{"formula": "defect chalcopyrite ZnIn2Te4", "xc": "DFT (PBE)", "volume [Å³ per atom]": 35.2}
{"formula": "LiMnPO4", "sg": "Pnma", "xc": "r2SCAN meta-GGA", "lattice constant a [Å]": 10.411, "lattice constant b [Å]": 6.096, "lattice constant c [Å]": 4.722, "expt.": "a = 10.456 Å (olivine, powder XRD, on the paper's own axes)"}
{"formula": "AlB2-type TaB2", "sg": "No. 191", "xc": "r2SCAN+D3", "volume [Å³ per atom]": 9.0, "expt.": "volume = 8.81 Å³/atom (diffraction)"}
{"formula": "Cd2SiO4", "sg": "No. 70", "xc": "r2SCAN+D4", "volume [Å³ per atom]": 12.4}
{"formula": "AlTi4N3", "sg": "P63/mmc", "xc": "OFR2", "lattice constant a [Å]": 2.969, "lattice constant c [Å]": 23.327, "expt.": "a = 2.99, c = 23.37 Å"}
{"formula": "Mo2C", "sg": "Pbcn", "xc": "B3LYP", "lattice constant a [Å]": 4.736, "lattice constant b [Å]": 6.071, "lattice constant c [Å]": 5.254, "expt.": "a = 4.731 Å (powder XRD, on the paper's own axes)"}
{"formula": "Ru2MnGe", "sg": "No. 225", "xc": "optB88-vdW", "lattice constant a [Å]": 6.001, "expt.": "a = 5.985 Å (L21, 298 K)"}
{"formula": "layered LiCoO2", "sg": "R-3m", "xc": "optB86b-vdW", "volume [Å³ per atom]": 8.0, "expt.": "volume = 8.04 Å³/atom (298 K, diffraction)"}
{"formula": "ThSi2-type BaGe2", "sg": "No. 141", "xc": "PBE0", "formation energy [eV per atom]": -0.51}
{"formula": "HfAg", "sg": "No. 129", "xc": "PBE0", "lattice constant a [Å]": 3.441, "lattice constant c [Å]": 6.626}
{"formula": "NaMgF3", "sg": "No. 62", "xc": "rev-vdW-DF2", "lattice constant a [Å]": 5.533, "lattice constant b [Å]": 7.699, "lattice constant c [Å]": 5.373, "expt.": "a = 5.484, b = 7.651, c = 5.345 Å (200 K, diffraction, on the paper's own axes)"}
{"formula": "ZrSiO4", "sg": "No. 141", "xc": "LAK", "computed band gap [eV]": 5.17, "expt.": "band gap = 6.5 eV (body-centred tetragonal, approximate experimental value)"}
{"formula": "demicheleite-(I) (BiSI)", "sg": "Pnma", "xc": "HSEsol", "formation energy [eV per atom]": -0.45, "expt.": "formation enthalpy = -116.3 kJ/mol (powder, 298 K, decomposition pressure measurements)"}
{"formula": "marcasite-type OsAs2", "case": "structure relaxed at the r²SCAN level", "xc": "DD-RSH-CAM with spin-orbit coupling", "computed least direct gap [eV]": 1.38}
{"formula": "hübnerite (MnWO4)", "xc": "MS2", "volume [Å³ per atom]": 11.3, "expt.": "volume = 11.58 Å³/atom (diffraction)"}
{"formula": "A15 Mo3Si", "xc": "HSEsol", "isotropic shear modulus [GPa]": 157, "isotropic Young's modulus [GPa]": 399, "isotropic Poisson's ratio": 0.274, "elastic constant C11 [GPa]": 556, "elastic constant C12 [GPa]": 164, "elastic constant C13 [GPa]": 164, "expt.": "Young's modulus = 304.11 GPa, C11 = 505 GPa (single crystal, nanoindentation)"}